Experimentally, GeS (orthorhombic layered, Pnma) has a band gap of 1.69 eV (80 K, optical absorption). Calculations on GeS (#186) with HSE06+D3 yield a calculated band gap of 1.90 eV.
Calculations on PtGe₂S (#14) with r2SCAN yield a calculated band gap of 0.00 eV.
With DD-RSH-CAM with spin-orbit coupling, we obtain for Ga3AsS3 (Pmn21) a calculated band gap of 2.36 eV.
Calculations on BaOsIrB2 (Fdd2) with r2SCAN yield a calculated band gap of 0.00 eV.
With HSE06, we obtain for BiScSe₃ (#11) a calculated band gap of 1.54 eV.
With r2SCAN, we obtain for Ni₂AlO₄ (#227) a calculated band gap of 0.00 eV.
With HSE06, we obtain for CuFe₂InSe₄ (#121) a calculated band gap of 1.68 eV.
Calculations on NaAgAs2Se4 (Pc) with HSE06 yield a calculated band gap of 1.12 eV.
With HSE06, we obtain for W₃IrB₃ (#63) a calculated band gap of 0.00 eV.
Calculations on Hf(CN₂)F₂ (#123) with r²SCANh yield a calculated band gap of 3.58 eV.
With r²SCAN+rVV10, we obtain for WTeSe (#164) a calculated band gap of 0.78 eV.
Measurements on InGaP2 (R3m) find a band gap of 1.8 eV (CuPt-ordered, 298 K, approximate, spontaneously ordered sample). Calculations on CuPt-ordered InGaP2 (R3m) with HSE06 yield a calculated band gap of 1.48 eV.
With G0W0 with spin-orbit coupling, we obtain for ilmenite-type LiAsO3 (R-3) a calculated band gap of 7.09 eV.
Calculations on MgAuSb (I-4c2) with r2SCAN yield a calculated band gap of 0.00 eV.
With HSE06, we obtain for Tl₂MgGeSe₄ (#15) a calculated band gap of 1.39 eV.
With PBEsol, we obtain for Y₃SnB (#221) a calculated band gap of 0.00 eV.